How well do first-principles methods describe GeP3 (R-3m)?

Lattice constant c. Measurements give 9.986 Å (SnP3 type, high-pressure phase, hexagonal axes). Calculations give 9.502 Å with GGA-PBEsol.

Lattice constant a. In the lab it is 6.989 Å (SnP3 type, high-pressure phase, hexagonal axes) and 7.05 Å (diffraction). Calculations give 7.052 Å with GGA-PBEsol.

Volume. Experiment gives 17.81 Å³/atom (diffraction). Calculations give 17.74 Å³/atom with r2SCAN+D4, 18.31 Å³/atom with GGA-PBE, 17.89 Å³/atom with PBE+rVV10L, 17.47 Å³/atom with WC, 17.05 Å³/atom with GGA-PBEsol, 17.82 Å³/atom with r2SCAN+rVV10, 18.18 Å³/atom with r2SCAN meta-GGA and 17.88 Å³/atom with PET-MAD-S 1.6 (machine-learned potential).